{"compound": "TaSbO5", "space_group": "I4mm, no. 107", "method": "PBE", "cell volume per atom [Å³/atom]": 19.0}
{"compound": "ordered Ge2.5Si0.5N4", "space_group": "F-43m, no. 216", "method": "revPBE", "cell volume per atom [Å³/atom]": 10.0}
{"compound": "CuPt-ordered In2PAs", "space_group": "R3m", "system": "+2% biaxial strain in the (0001) plane", "method": "MACE-MPA-0 (machine-learned potential)", "cell volume per atom [Å³/atom]": 28.8}
{"compound": "Bi5Pb", "space_group": "P-62m, no. 189", "system": "at 1.5 GPa", "method": "r²SCAN", "cell volume per atom [Å³/atom]": 30.3}
{"compound": "AuCoTiLa", "space_group": "Amm2, no. 38", "method": "PBEsol", "cell volume per atom [Å³/atom]": 19.1}
{"compound": "zinc blende nickel(II) oxide", "observed": "NiO (Fm-3m): volume 9.12 Å³/atom (diffraction)", "method": "rSCAN", "cell volume per atom [Å³/atom]": 10.9}
{"compound": "Ta5N6", "space_group": "P6_3/mcm, no. 193", "system": "+3% biaxial strain in the (10-10) plane", "observed": "unstrained Ta5N6 (P63/mcm): volume 10.92 Å³/atom (diffraction)", "method": "PBEsol", "cell volume per atom [Å³/atom]": 11.4}
{"compound": "Pt3Fe", "space_group": "P4/mmm, no. 123", "system": "+2.25% biaxial strain in the (001) plane", "observed": "unstrained Pt3Fe (Pm-3m): volume 14.42 Å³/atom (diffraction)", "method": "CHGNet 0.3.0 (machine-learned potential)", "cell volume per atom [Å³/atom]": 14.9}